Computed values

When BiSb3O6 [P1] is calculated with r2SCAN+rVV10 (remark: without LO-TO splitting), the ω_max(Γ) is 693 cm-1.
We ran r2SCAN on InYLa2 [P4/mmm] and found that its ρ is 6.39 g/cc, its formation energy with respect to competing phases is 26 meV per atom, its cohesive energy per atom is 3.95 eV per atom and its density of states at the Fermi energy is 0.98 per eV per atom.
We ran r2SCAN on WSbAsO6 [Pc] and found that its volume is 14.2 Å3/atom.
When Pb2NaBr5 [C2/c] is calculated with r2SCAN+rVV10, the static dielectric constant ε0 is 38.5.
When Al4Ru3Li [Pmmm] is calculated with r2SCAN, the electrical resistivity of a square nanowire 8 nm wide at 300 K (r2SCAN) is 23.8 μΩ cm.
When Os4GdSb12 [Im-3] is calculated with r2SCAN, the volume is 24.1 Å3/atom.
When BaP3 [P2_1/c] is calculated with r2SCAN+rVV10, the volume is 25.0 Å3/atom.
Experiment gives MgSiAs2 (I-42d) a band gap of 1.83 eV. When chalcopyrite magnesium silicon arsenide is calculated with HSE06, the calculated energy band gap is 1.80 eV.